{"compound": "CoNi4B5", "space_group": "Cmcm", "method": "r2SCAN", "E_f [eV/atom]": -0.25}
{"compound": "Sr2FeCuP2F2", "space_group": "Pccm, orthorhombic", "method": "r2SCAN", "largest site-resolved magnetic moment [μB]": 2.82, "magnetic polarization J [T]": 0.00, "energy advantage of parallel spin alignment over the best alternative arrangement [meV per magnetic atom]": -336}
{"compound": "RuP4", "space_group": "C2/c, monoclinic", "method": "PBE", "net spin moment [Bohr magnetons per atom]": 0.00}
{"compound": "LiMn2O4", "space_group": "C2/m, monoclinic", "measured": "LiMn2O4 (spinel, Fd-3m): density = 4.2 g/cm³ (theoretical (X-ray) density)", "method": "r²SCAN+U", "theoretical density [g/cm3]": 4.56}
{"compound": "SrTi(BO3)2", "space_group": "P63/m, hexagonal", "method": "r2SCAN", "E_f [eV/atom]": -3.04}
{"compound": "KCoO2", "space_group": "I-42d", "method": "r²SCAN linear response", "magnon bandwidth from linear-response theory [meV]": 138, "paramagnetic Curie temperature θ_p from linear-response theory [K]": -850, "spin-wave speed c from linear-response exchange parameters [km s⁻¹]": 40.3}
{"compound": "AlMoSCl4", "space_group": "C2/c, monoclinic", "method": "r²SCAN+U+rVV10", "E_f [eV/atom]": -1.18}
{"compound": "CsAgF3", "space_group": "Pm-3m, cubic", "method": "r²SCAN+rVV10", "E_f [eV/atom]": -2.12}
{"compound": "SiP", "space_group": "C2/m", "measured": "SiP (Cmc21): band gap = 1.71 eV", "method": "HSE06", "calculated bandgap [eV]": 1.62}
{"compound": "rock-salt TlCl", "space_group": "Fm-3m", "measured": "TlCl (Pm-3m): band gap = 3.22 eV (indirect)", "method": "HSEsol", "calculated bandgap [eV]": 2.90}
{"compound": "Re5Co3H", "space_group": "P3m1, trigonal", "method": "r2SCAN", "E_f [eV/atom]": 0.12}
{"compound": "LuSF", "space_group": "P63/mmc, hexagonal", "method": "HSE06", "calculated bandgap [eV]": 3.57}
{"compound": "CsMgP", "space_group": "P63/mmc, hexagonal", "method": "PBE", "V/N [Å^3/atom]": 33.0}
{"compound": "Ti2W4Ni3B6", "space_group": "Immm, orthorhombic", "method": "r2SCAN", "net spin moment [Bohr magnetons per atom]": 0.00}
{"compound": "Cs3SeI", "space_group": "Pnma, orthorhombic", "method": "r²SCAN+rVV10", "remark": "the crystal is unstable", "decomposition energy for loss of solid I [eV per I atom]": 3.09}
{"compound": "AuCd", "space_group": "P-31m", "method": "r2SCAN", "calculated bandgap [eV]": 0.00}
{"compound": "V4Mo2Ge3C3", "space_group": "P-6m2, hexagonal", "method": "r2SCAN", "E_f [eV/atom]": -0.34}
{"compound": "La2CdMnO6", "space_group": "P21/c", "method": "PBE", "V/N [Å^3/atom]": 13.3}
{"compound": "PbFCl-type YSF", "method": "PBE", "shear modulus μ [GPa]": 54, "tensile modulus [GPa]": 137}
{"compound": "K2Cd3Pb", "space_group": "P63/mmc, hexagonal", "method": "r2SCAN", "E_f [eV/atom]": -0.15}
{"compound": "half-Heusler NbFeBi", "space_group": "F-43m, cubic", "method": "r2SCAN", "V/N [Å^3/atom]": 18.4}
{"compound": "ScIr2Si2", "space_group": "I4/mmm, tetragonal", "method": "r2SCAN", "shear modulus μ [GPa]": 102, "tensile modulus [GPa]": 261}
{"compound": "BaCo2O3", "space_group": "Imm2, orthorhombic", "method": "r²SCAN+U", "V/N [Å^3/atom]": 13.3}
{"compound": "K4PdSn4", "space_group": "I-4, tetragonal", "method": "r2SCAN", "calculated bandgap [eV]": 0.62}
{"compound": "Fe3B2", "space_group": "Immm, orthorhombic", "method": "r2SCAN", "largest site-resolved magnetic moment [μB]": 2.47, "magnetic polarization J [T]": 1.80, "magnitude of the spin polarisation P at the Fermi energy [%]": 40, "energy advantage of parallel spin alignment over the best alternative arrangement [meV per magnetic atom]": 54}
{"compound": "YScPdCu", "space_group": "P4/nmm", "method": "PBEsol", "V/N [Å^3/atom]": 18.7}
{"compound": "alpha-ZnAl2S4", "measured": "density = 3.3 g/cm³ (spinel, experimental density)", "method": "HSEsol", "calculated smallest valence-to-conduction band separation at the same k-point [eV]": 3.39, "theoretical density [g/cm3]": 3.34, "E_hull (compound itself excluded from the hull) [meV/atom]": -46}
{"compound": "Ba2SnOS3", "space_group": "Ama2, orthorhombic", "method": "r²SCAN+rVV10", "E_hull (compound itself excluded from the hull) [meV/atom]": 18}
{"compound": "LaCrO3", "space_group": "Im-3, cubic", "measured": "LaCrO3 (Pnma): density = 6.65 g/cm³ (theoretical full density)", "method": "r²SCAN+U", "theoretical density [g/cm3]": 6.76, "E_hull (compound itself excluded from the hull) [meV/atom]": 23}
{"compound": "paratellurite (TeO2)", "system": "spin-restricted", "measured": "TeO2 (alpha-TeO2 (paratellurite), P41212): smallest direct gap = 3.79 eV (powder, diffuse reflectance spectroscopy)", "method": "r²SCAN+U", "calculated smallest valence-to-conduction band separation at the same k-point [eV]": 3.50}
{"compound": "LiMnNiGe", "space_group": "F-43m, cubic", "method": "PBE", "net spin moment [Bohr magnetons per atom]": 0.00}
{"compound": "YMn2P2", "space_group": "I4/mmm, tetragonal", "method": "r2SCAN", "largest site-resolved magnetic moment [μB]": 2.89, "magnetic polarization J [T]": 0.00, "magnitude of the spin polarisation P at the Fermi energy [%]": 0.0, "energy advantage of parallel spin alignment over the best alternative arrangement [meV per magnetic atom]": -17}